{"formula": "Al₂Ti₆PN", "sg": "C2/m", "xc": "r²SCAN", "atomic volume [Å^3/atom]": 15}
{"formula": "Zn₂Cd₂S₃Se", "sg": "R3m", "xc": "SevenNet-0 (machine-learned potential)", "atomic volume [Å^3/atom]": 24}
{"formula": "Zr2Ni4InGa", "sg": "P-3m1", "xc": "PET-OMat-S (machine-learned potential)", "atomic volume [Å^3/atom]": 15}
{"formula": "CdK₂O₂", "sg": "Pbcn", "xc": "r2SCAN+D3(BJ)-ATM", "atomic volume [Å^3/atom]": 19, "lab value": "volume = 19.20 Å³/atom (diffraction)"}
{"formula": "Sn₃Ni₅", "sg": "Cmmm", "xc": "PET-OMat-S (machine-learned potential)", "atomic volume [Å^3/atom]": 14}
{"formula": "Al₅Ni₂Co₂Ru", "sg": "Amm2", "xc": "GGA-PBEsol", "atomic volume [Å^3/atom]": 12}
{"formula": "Mg2Hg3SSe4", "sg": "Cm", "xc": "PET-MAD-S 1.6 (machine-learned potential)", "atomic volume [Å^3/atom]": 28}
{"formula": "CoSi", "sg": "C2/m", "xc": "r²SCAN", "atomic volume [Å^3/atom]": 12}
{"formula": "Ni₂PtFe₃", "sg": "Cmmm", "xc": "GGA-PBEsol", "atomic volume [Å^3/atom]": 12}
{"formula": "BaPb4Te5", "sg": "Immm", "xc": "PET-OMat-S (machine-learned potential)", "atomic volume [Å^3/atom]": 37}
{"formula": "Hg₂Mg₂Se₃S", "sg": "Pm", "xc": "PET-OMAD-S (machine-learned potential)", "atomic volume [Å^3/atom]": 26}
{"formula": "Na₁₅RbCs₂As₆", "sg": "P31m", "xc": "PET-OMAD-S+D3(BJ) (machine-learned potential)", "atomic volume [Å^3/atom]": 27}
{"formula": "Ca2Rh2SnSiN2", "sg": "P21/m", "xc": "r²SCAN", "atomic volume [Å^3/atom]": 17}
{"formula": "AlMn₃Sc₂", "sg": "R3̄m", "xc": "GGA-PBEsol", "atomic volume [Å^3/atom]": 14}
{"formula": "Cd8MgSnS2Te4Se4", "sg": "P2/m", "xc": "GGA-PBEsol", "atomic volume [Å^3/atom]": 24}
{"formula": "Al₂Ga₂NP₃", "sg": "Cm", "xc": "HSE", "atomic volume [Å^3/atom]": 18}
{"formula": "Bi5As3Se12", "sg": "Pm", "xc": "HSE", "atomic volume [Å^3/atom]": 30}
{"formula": "Cu₂NiRh", "sg": "R3̄m", "xc": "GGA-PBEsol", "atomic volume [Å^3/atom]": 12}
{"formula": "Ni₂ZnBa₃O₆", "sg": "C2", "xc": "GGA-PBEsol", "atomic volume [Å^3/atom]": 16}
{"formula": "RuCs₄O₄", "sg": "I4/m", "xc": "GGA-PBEsol", "remark": "not the ground state", "atomic volume [Å^3/atom]": 24}
{"formula": "AuScBaTe₃", "sg": "Cmcm", "xc": "r2SCAN0", "atomic volume [Å^3/atom]": 30}
{"formula": "SnRh₄Sc₅", "sg": "P4/mmm", "xc": "r²SCAN", "atomic volume [Å^3/atom]": 18}
{"formula": "NiCoMn₂", "sg": "C2/m", "xc": "MEAM (force field)", "atomic volume [Å^3/atom]": 12}
{"formula": "Ni₄ZrHf₂As₄", "sg": "I4̄2m", "xc": "MACE-MPA-0+D3(BJ) (machine-learned potential)", "atomic volume [Å^3/atom]": 17}
{"formula": "Sn₂K₃RbI₁₂", "sg": "P1", "xc": "MACE-MPA-0 (machine-learned potential)", "atomic volume [Å^3/atom]": 45}
{"formula": "ordered In₀.₅Al₀.₅Se", "sg": "R3m", "xc": "r²SCAN", "atomic volume [Å^3/atom]": 23}
{"formula": "Mg4AuCu2Al", "sg": "C2/m", "xc": "PET-OMat-S (machine-learned potential)", "remark": "doubtful", "atomic volume [Å^3/atom]": 17}
{"formula": "BaPt₂GeBi", "sg": "P2₁/m", "xc": "r²SCAN", "atomic volume [Å^3/atom]": 24}
{"formula": "In₈AuNi₃", "sg": "Ibam", "xc": "r²SCAN", "atomic volume [Å^3/atom]": 19}
{"formula": "MnTa₂", "sg": "I4/mmm", "xc": "MACE-MPA-0 (machine-learned potential)", "atomic volume [Å^3/atom]": 16}
{"formula": "Ir₃Nb₂Mg", "sg": "P4/mmm", "xc": "GGA-PBEsol", "atomic volume [Å^3/atom]": 15}
{"formula": "ZnSnTe₂", "sg": "P6₃mc", "xc": "PET-OMAD-S+D3(BJ) (machine-learned potential)", "atomic volume [Å^3/atom]": 30}